VO (Fm-3m): calculated and measured properties

### Formation energy
| source | value | notes |
|---|---|---|
| r2SCAN | -2.202 eV/atom | calculated |
| lab | -431.8 kJ/mol, or -2.238 eV/atom | formation enthalpy, face-centred cubic, 298 K |
| lab | -432 kJ/mol, or -2.24 eV/atom | formation enthalpy, face-centred cubic, NaCl type, 298 K |
| lab | -418.4 kJ/mol, or -2.168 eV/atom | formation enthalpy, 298 K |
| lab | -100 kcal/mol, or -2.17 eV/atom | formation enthalpy, 298 K |

### Cohesive energy
| source | value | notes |
|---|---|---|
| r2SCAN | 5.96 eV/atom | calculated |
| lab | 6.1555 eV per atom | cubic, 0 K |
| lab | 1195 kJ/mol, or 6.193 eV per atom | heats of formation |

### Volume
| source | value | notes |
|---|---|---|
| r2SCAN | 9.92 Å³/atom | calculated |
| PBE+U | 10.42 Å³/atom | calculated |
| lab | 8.57 Å³/atom | diffraction |
| lab | 8.74 Å³/atom | diffraction |